Simulation summary

Formula; Symmetry; Case; Method; Remark; Result; lab value
PtSTe; P3m1; external pressure of 1.5 GPa; r²SCAN; -; calculated band gap Eg 0.00 eV; -
Ba2FeVO6; Pmm2; uniaxial [100] strain of -2.4%; GGA-PBEsol; -; "density of states within about 0.2 eV of the Fermi energy 0.254 states/eV per atom; DOS spin polarization near EF -42.28 %; largest single-site spin moment (m_max) 3.154 μB; strain energy 4.453 meV/atom; uniaxial stress (tension positive) -4.966 GPa"; -
CdZnS2; P-4m2; -; GW (G0W0@PBE); -; calculated band gap Eg 2.26 eV; -
Rb4Cr5O12; P1; -; PBE+U; -; total magnetic moment per atom 0.48 Bohr magnetons per atom; -
Mo3WS8; Imm2; biaxial ε∥ = -2%, (010) plane; rev-vdW-DF2; -; "strain energy 13.33 meV/atom; half-trace of the in-plane stress tensor (compression negative) -5.956 GPa"; -
Rb2Cs2Se3S3; Cm; -; PW91; doubtful; orientationally averaged effective hole mass (harmonic average) 3.327 m_e; -
Ti2CuAl; Pmmm; -; GGA-PBEsol; -; density of states within about 0.2 eV of the Fermi energy 0.961 states/eV per atom; -
low-temperature Mn4Al11; -; biaxial ε∥ = +1.2%, (100) plane; DFT-LDA; -; total magnetic moment per atom 0.07 Bohr magnetons per atom; -
fluorite-type lutetium dihydride; Fm-3m; biaxial ε∥ = -1%, (111) plane; r²SCAN; -; average volume per atom 10.3 Å³/atom; unstrained LuH2 (Fm-3m): volume 10.62 Å³/atom (diffraction)
Nb5S8; -; sheet, both in-plane lattice constants changed by +1.6%; RPBE; -; density of states within about 0.2 eV of the Fermi energy 0.399 states/eV per atom; -
C3Si; P-4m2; biaxial ε∥ = -2%, (001) plane; HSE; -; calculated band gap Eg 1.87 eV; -
CuInAl; Amm2; uniaxial [100] strain of +1.5%; GGA-PBE; -; "longest Cu bond length in the first coordination shell 2.840 Å; ⟨ε⊥⟩ -0.526 %"; -